First-principles data

optPBE-vdW gives Pt2Pd8Bi (C2/m) (remark: doubtful: it includes the strain energy of another functional's geometry) a heat of formation of -0.09 eV per atom.

PBEsol gives Sr4Pt2Cd6Al7Ga (I-42m) a heat of formation of -0.36 eV per atom.

PET-OMAD-S (machine-learned potential) predicts that orthorhombic CaAg2TeSe4 (#74) has a heat of formation of -0.48 eV per atom.

HSE06 predicts that Ga4PBiSb2 (P-42m) (remark: doubtful: it includes the strain energy of another functional's geometry) has a heat of formation of -0.19 eV per atom.

HSE06 predicts that triclinic ordered Sr0.5Ca0.5InAlTe2.5Se1.5 (#1) has a heat of formation of -1.03 eV per atom.

rVV10 gives a sheet of monoclinic AsP (#11) (1-layer) a heat of formation of 0.17 eV per atom.

r2SCAN+rVV10 predicts that NiCuTe (P4/nmm) has a heat of formation of -0.07 eV per atom.

SevenNet-0 (machine-learned potential) predicts that CuAl2-type AgIn2 has a heat of formation of -0.05 eV per atom.

r2SCAN+SOC gives monoclinic TlCu3Se2 (#12) (remark: doubtful: it includes the strain energy of another functional's geometry) a heat of formation of -0.21 eV per atom.

MACE-MPA-0 (machine-learned potential) predicts that Mg2Y2AgAu3 (I4mm) has a heat of formation of -0.63 eV per atom.

PET-MAD-S 1.6 (machine-learned potential) predicts that Pd2InSb (P21/c) has a heat of formation of -0.50 eV per atom.

PBEsol gives monoclinic CoNi3Ag2Sb8 (#8) a heat of formation of -0.09 eV per atom.

MACE-MPA-0 (machine-learned potential) predicts that tetragonal Cr2Co5Ir (#139) has a heat of formation of 0.01 eV per atom.

r2SCAN-L gives monoclinic ordered HfTe1.5Se2.5 (#6) a heat of formation of -0.72 eV per atom.

PBEsol gives hexagonal Ti4InSbN2 (#187) a heat of formation of -1.19 eV per atom.

r2SCAN predicts that monoclinic Sc6InGaAl4N12 (#8) has a heat of formation of -1.50 eV per atom.

As measured, Nb3Al (Pm-3n) has a formation enthalpy of -77 kJ/mol (powder, 298 K, Knudsen effusion vapour pressure). PBEsol gives Cr3Si-type Nb3Al a heat of formation of -0.19 eV per atom.

PBEsol predicts that Y3PtPd2Sn3 (P-62m) has a heat of formation of -1.04 eV per atom.

LDA gives hexagonal ordered Cs2K0.5Na0.5As (#187) (remark: doubtful: it includes the strain energy of another functional's geometry) a heat of formation of -0.48 eV per atom.

PET-OMAD-S (machine-learned potential) predicts that a sheet of monoclinic Hf4PtS10 (#12) (1-layer) (remark: doubtful: it includes the strain energy of another functional's geometry) has a heat of formation of -1.33 eV per atom.

PBEsol predicts that monoclinic WTi2SiC4 (#6) has a heat of formation of 0.06 eV per atom.

PBEsol predicts that rhombohedral Sc3Rh4Cu (#166) has a heat of formation of -0.78 eV per atom.

r2SCAN+D3(BJ) predicts that a sheet of monoclinic HgIrCl6 (#5) (1-layer) has a heat of formation of -0.64 eV per atom.

r2SCAN predicts that tetragonal MgNbZn2 (#123) has a heat of formation of -0.09 eV per atom.

TM gives Co2AgCu (R3m) (remark: doubtful: it includes the strain energy of another functional's geometry) a heat of formation of 0.22 eV per atom.

PBEsol gives rhombohedral MoWO3 (#161) a heat of formation of -1.76 eV per atom.

PET-OMat-S (machine-learned potential) predicts that tetragonal Cs2AgCuBr6 (#139) has a heat of formation of -1.07 eV per atom.

r2SCAN predicts that orthorhombic LiSrAs (#62) has a heat of formation of -1.21 eV per atom.

AM05 gives Pd2NiTe6 (P-31m) a heat of formation of -0.23 eV per atom.

PBEsol gives orthorhombic VCu3O6 (#36) a heat of formation of -1.12 eV per atom.

WC gives orthorhombic Ag5Sn (#65) a heat of formation of -0.02 eV per atom.

LDA predicts that rhombohedral SrNiCuSi (#160) (remark: doubtful: it includes the strain energy of another functional's geometry) has a heat of formation of -0.43 eV per atom.